boron nitride (space group No. 187), +2% biaxial strain in the (0001) plane, other dimensions held by DFT (LDA) => theoretical energy gap 4.05 eV; vs measured: unstrained BN (P-6m2): optical gap = 6.04 eV (deep-UV cryogenic micro-photoluminescence of the exciton)
hexagonal diamond Si (space group P63/mmc), +4.5% biaxial strain in the (0001) plane, other dimensions held by GW (G0W0 from LDA) => theoretical minimum direct band gap 0.880 eV; vs measured: Si (Fd-3m): smallest direct gap = 3.35 eV (298 K, unstrained, E0' transition at zone centre)
Sr2RuNbO6 (space group No. 87), -0.75% biaxial strain in the (001) plane by DFT-HSE06 => maximum atom-resolved spin moment 0.614 μ_B
orthorhombic perovskite potassium niobium oxide, started as Amm2 by MACE-MPA-0 (machine-learned potential) => ΔE relative to R3m 0.01 meV per atom
NaPdSi2 (space group Cmcm) by PET-OMat-S (machine-learned potential) => frequency of the lowest Γ-point optical mode (negative values denote imaginary frequencies) 58.05 cm^-1
TiWC (space group No. 156), at 5 GPa by PET-MAD-S 1.6 (machine-learned potential) => volume 12.2 Å³/atom
Sr2ZrTiO6 (space group No. 38) by TPSS (remark: doubtful) => hole conductivity effective mass (directional harmonic mean) 1.283 mₑ
Pd3Fe2Ge4O14 (space group No. 150) by DFT-r2SCAN => maximum atom-resolved spin moment 3.900 μ_B